Simulation summary

HgCdSTe [R3m, #160]; DFT-PBEsol; volume 30 A^3/atom
Al2Sc2InN5 [C2/m]; DFT (LDA); volume 10 A^3/atom
rhombohedral silver antimony telluride; DFT-r2SCAN; volume 28 A^3/atom; vs lab value: AgSbTe2 (P4/mmm): volume 27.91 Å³/atom (293 K, diffraction)
Co3NiSi8 [Cmmm, #65]; revPBE; volume 13 A^3/atom
ordered K0.8Na0.2Cl [R-3m, #166], +2.4% (0001) biaxial strain; DFT-PBE; volume 31 A^3/atom
HfZrNbN3 [P-3m1, #164], -1.5% (0001) biaxial strain; DFT-PBEsol; volume 11 A^3/atom
Pb3F5I [Cmc21]; DFT-PBEsol; volume 20 A^3/atom
lonsdaleite (C) [P63/mmc], -2% biaxial strain in the (0001) plane; DFT-PBEsol; volume 5 A^3/atom; vs lab value: unstrained C (P63/mmc): volume 5.56 Å³/atom (diffraction)
YAH (yttrium orthoaluminate); PET-MAD-S 1.6 (machine-learned potential); volume 12 A^3/atom; vs lab value: volume 12.34 Å³/atom (diffraction)
YZr [P-6m2, #187]; DFT-PBE; volume 27 A^3/atom
rutile-type tungsten dioxide; DFT-PBEsol (remark: doubtful); volume 11 A^3/atom; vs lab value: WO2 (P21/c): volume 11.09 Å³/atom (diffraction)
NbMoS2Se2 [Pm, #6]; GFN1-xTB (tight binding); volume 18 A^3/atom